When a two-dimensional (2D) nanosheet of InGaSe<sub>2</sub> (space group R3m, #160) (thickness of 2 layers) is calculated with PBE+D3(BJ), the energy of cleavage is 0.31 J/m^2.
We ran DFT-PBEsol on Si<sub>4</sub>GeSn<sub>3</sub> (space group Pmm2, #25) and found that its theoretical band gap is 0.00 eV.
When the (010) surface of monoclinic KO3Cl (space group P21/m) (11.2 Å film) is calculated with DFT-PBEsol, the EA is 1.67 eV.
When a neutral Si vacancy (next to 1 Si and 3 Sn) in SnSi3 (space group R-3m) (32-atom cell, Si-rich) is calculated with PET-MAD-S 1.6 (machine-learned potential), the E<sub>f</sub> is 1.48 eV.
We ran DFT-PBEsol on Co2PtAl (space group I4/mmm) and found that its cell volume per atom is 12.3 Å^3/atom.
When the (0001) surface of Mn<sub>3</sub>Pt (space group P6<sub>3</sub>/mmc, #194) (t<sub>film</sub> = 5.9 Å) is calculated with DFT (LDA) (remark: doubtful), the E<sub>vac</sub> − E<sub>F</sub> is 5.54 eV.
As measured, HfN (Fm-3m) has a formation enthalpy of -373.6 kJ/mol (298 K, Kubaschewski thermochemical tables). When rock-salt HfN (space group Fm-3m) is calculated with MACE-MPA-0 (machine-learned potential), the E<sub>f</sub> is -1.82 eV atom⁻¹.
We ran HSE06@PBE on the (100) surface of InGa<sub>2</sub>P<sub>2</sub>As (space group Imm2, #44) (t<sub>film</sub> = 6.1 Å) and found that its ionization potential is 5.56 eV.